G0W0 from HSE06 with spin-orbit coupling gives Ra2HfO4 (I4/mmm) (start: HSE06) a calculated Eg of 5.6 eV.

optB86b-vdW predicts that 1T-TaSe2 (P-3m1) has a calculated Eg of 0.0 eV. When TaSe2 (P63/mmc) is measured, the band gap is 0 eV (a metal, no gap).

r²SCAN+rVV10 predicts that enargite-type Cu3PS4 has a calculated Eg of 1.4 eV.

r²SCANh gives ZnP2 (Pna21) a calculated Eg of 2.2 eV. As measured, ZnP2 (β, monoclinic) has a band gap of 1.6 eV (single crystal, exciton series limit, exciton absorption series).

HSE06 gives Bi4MgS7 (P-3m1) a calculated Eg of 1.4 eV.

evGW0 predicts that TeSe (P3221) has a calculated Eg of 1.2 eV. In experiments on Se0.5Te0.5 (alloy, P3121), the optical gap is 0.75 eV (approximate, nominal composition, optical absorption).

HSE06 predicts that Ca4NiO5 (C2/m) has a calculated Eg of 4.9 eV.

HSE06 gives Cd3V2O8 (P21/c) a calculated Eg of 4.4 eV.

HSE06 gives CuZn2Te2I (P3m1) a calculated Eg of 2.2 eV.

r²SCAN predicts that zincblende RuC has a calculated Eg of 0.8 eV.

r²SCANh predicts that 6H-GaP (P63mc) has a calculated Eg of 2.3 eV. When GaP (F-43m) is measured, the band gap is 2.35 eV (an indirect gap, at 1.3 K).

DD-RSH-CAM with spin-orbit coupling predicts that LiSbO2 (P21/c) has a calculated Eg of 4.7 eV.

r²SCAN+D4 predicts that ZrNbSi2P5 (R3m) has a calculated Eg of 0.0 eV.

r²SCAN gives LiB (P63/mmc) a calculated Eg of 0.0 eV.

HSE06 predicts that Rb4Pt3S5 (Fmmm) has a calculated Eg of 2.0 eV.

HSE06 predicts that Lu3InO6 (Ia-3) has a calculated Eg of 4.0 eV.